| crystal | space group | method | result | measured |
|---|---|---|---|---|
| La4ThP3S2 | I4/mmm | PBEsol | mean atomic volume 25.3 A^3/atom | - |
| CsBF₄ | #129 | HSE06 | mean atomic volume 17.8 A^3/atom | CsBF4 (Pnma): volume = 18.12 Å³/atom (diffraction) |
| Na2TlAg3S3 | P21/m | r²SCAN+rVV10 | formation energy from the elements -0.54 eV atom⁻¹ | - |
| NaInS₂ | #141 | r²SCAN+rVV10 | weight loss as sulfur in the first decomposition step 19.1 % | - |
| FrSb₃F₁₀ | #12 | r²SCAN | net spin moment 0.00 μ_B/atom | - |
| ordered CaGe₀.₅Si₀.₅N₂ | #5 | HSE06 | formation energy from the elements -0.79 eV atom⁻¹ | - |
| Pd2ZrS4 | I41/a | HSE06 | theoretical band gap 1.35 eV | - |
| (C12H8Cl)Cl | P-1 | r²SCAN+D4 | mean atomic volume 11.0 A^3/atom | volume = 10.75 Å³/atom (125 K, diffraction) |